1. Li₂O (lithium oxide) (Fm3̄m, #225), +4.5% axial strain in the [001] direction: BEEF-vdW strain-induced change in total energy 11.27 meV atom⁻¹, axial stress under uniaxial loading (tensile positive) 9.124 GPa
2. Pb₆CdSTe₆ (R3m, #160), (0001)-plane biaxial strain: +0.75%: PBEsol calculated minimum direct band gap 0.513 eV
3. InGa₄P₄Sb (R3m, #160): PBEsol (remark: without LO-TO splitting) highest Γ-point phonon frequency 366 cm⁻¹
4. Cd₂Cu₄S₃Se₃ (P3m1, #156): r2SCAN+SOC formation energy -0.33 eV atom⁻¹
5. hcp nickel, +4.5% shear, axes [11̄00] and [112̄0]: HSE12 lowest optical-branch frequency at the BZ center (negative for an imaginary mode) 117.1 cm⁻¹
6. Pb₃STeSe (Cmcm, #63): HSE06 crystallographic density Dx 7.847 g/cm3, ⟨dNN⟩ 3.007 Å, a-axis lattice constant 6.255 Å, b lattice parameter 18.63 Å, c-axis length 6.249 Å, mean interatomic distance between selenium and its 6 nearest neighbouring atoms 3.112 Å
7. KZn₂BO₃Cl₂ (R32, #155): MS-B86bl formation energy -1.76 eV atom⁻¹
8. In₃AlPSb₃ (P3m1, #156): HSE06 (remark: doubtful: it includes the strain energy of another functional's geometry) formation energy -0.19 eV atom⁻¹
9. Ti2ZnPb (P4/mmm): PBEsol elastic tensor component C13 88.78 GPa, elastic tensor component C33 164.0 GPa, elastic tensor component C44 91.39 GPa, Voigt-Reuss-Hill Poisson ratio ν_VRH 0.268, speed of sound (longitudinal, polycrystalline) 4.655 km s⁻¹, polycrystalline shear wave velocity 2.620 km s⁻¹
10. Sn₃PbGe₄Si₄ (P1, #1): LAK (remark: doubtful: it includes the strain energy of another functional's geometry) formation energy 0.17 eV atom⁻¹
11. HfNbMo₃ (R3m, #160), keeping the TaNbMo₃ lattice: r²SCAN electron-phonon resistivity at 300 K 10.9 μΩ-cm
12. CaAg₂ (Imma, #74), (010)-plane biaxial strain: -1.5%: PBEsol (remark: without LO-TO splitting) highest Γ-point phonon frequency 190 cm⁻¹
13. Ti2Pd2Ni2InAl (P-4m2): PBEsol formation energy -0.57 eV atom⁻¹
14. Sc₅Co₄Ni (P4/mmm, #123), +2.4% axial strain in the [100] direction: r²SCAN lowest optical-branch frequency at the BZ center (negative for an imaginary mode) 63.65 cm⁻¹
15. Ti₂FeH₂ (I4/mmm, #139): HSE06 density of electronic states g(E) within roughly 0.2 eV on either side of the Fermi level 0.149 states/eV per atom, polycrystalline shear modulus in the Voigt-Reuss-Hill approximation 110.9 GPa, Young's modulus E in the Hill approximation 277.6 GPa, elastic tensor component C11 386.8 GPa, elastic tensor component C12 62.40 GPa, elastic tensor component C13 114.6 GPa
16. Ba3Sr3O2Se4 (C2): PBEsol calculated bandgap energy 1.58 eV
17. La₅Si (Cmmm, #65): r²SCAN crystallographic density Dx 6.315 g/cm3, ⟨dNN⟩ 3.411 Å, a-axis lattice constant 4.877 Å, c-axis length 4.850 Å, avg. NN distance at the Si site (12 neighbors) 3.444 Å
18. NbNi₂Sn (Fm3̄m, #225): optB86b-vdW calculated bandgap energy 0.00 eV [experiment: band gap = 0 eV (a metal, no gap)]
19. In₃AlN₂As₂ (C2, #5): HSEsol+SOC calculated minimum direct band gap 0.760 eV
20. B20 cobalt monosilicide (P2₁3, #198), -1.2% axial strain in the [110] direction: GFN1-xTB (tight binding) (remark: without LO-TO splitting) highest Γ-point phonon frequency 420 cm⁻¹ [experiment: unstrained CoSi (B20 cubic, P213): highest zone-centre phonon = 423.4 cm⁻¹ (single crystal, 40 K, inelastic neutron scattering)]
21. Li2Tl2STe3 (C2), +0.5% biaxial strain in the (001) plane: evGW@r2SCAN calculated bandgap energy 1.65 eV
22. Rh₂ZnIn (P4/mmm, #123), (110)-plane biaxial strain: +2%: LDA density of electronic states g(E) within roughly 0.2 eV on either side of the Fermi level 0.345 states/eV per atom, mean Fermi speed 5.775 10⁵ m/s, strain-induced change in total energy 12.34 meV atom⁻¹, average in-plane normal stress (+ tensile, − compressive) 6.421 GPa
23. Cs₂NaTlF₆ (Fm3̄m, #225): G0W0+BSE binding energy of the lowest zero-momentum exciton 1.971 eV, lowest dipole-allowed exciton energy 4.940 eV, n_BSE(589 nm) 1.607
24. BaHfSiO₅ (C2/c, #15): HSE06 calculated bandgap energy 5.99 eV
25. GaB₂P₃ (Imm2, #44): LDA calculated minimum direct band gap 0.648 eV
26. Co₃Ga₂B₂ (Cmmm, #65): PBEsol (remark: without LO-TO splitting) highest Γ-point phonon frequency 879 cm⁻¹
27. SrZrO₃ (strontium zirconate) (C2/m, #12): r2SCAN+D3(BJ)-ATM static k value 12.9 [experiment: SrZrO3 (Pnma): static permittivity = 38 (ceramic, 293 K, at 1 MHz)]
28. FeIr₇ (Fm3̄m, #225), at 15 GPa: HISS (remark: not the ground state) density of electronic states g(E) within roughly 0.2 eV on either side of the Fermi level 0.545 states/eV per atom, near-EF spin polarization 0.40 %, largest atomic spin magnetic moment 3.760 μB
29. Mg₃Sc₆HfTi₂ (Cmmm, #65): HISS+SOC atomic volume 22.8 Å³/atom
30. LaScPd₂ (P4/mmm, #123): MACE-MPA-0 (machine-learned potential) (remark: without LO-TO splitting) highest Γ-point phonon frequency 166 cm⁻¹
31. Co3Si (P63/mmc), +1.2% uniaxial strain along [0001]: PBEsol atomic volume 10.2 Å³/atom
32. LaNiZnGa (R3m, #160): HSE12+SOC density of electronic states g(E) within roughly 0.2 eV on either side of the Fermi level 0.494 states/eV per atom, mean Fermi speed 4.338 10⁵ m/s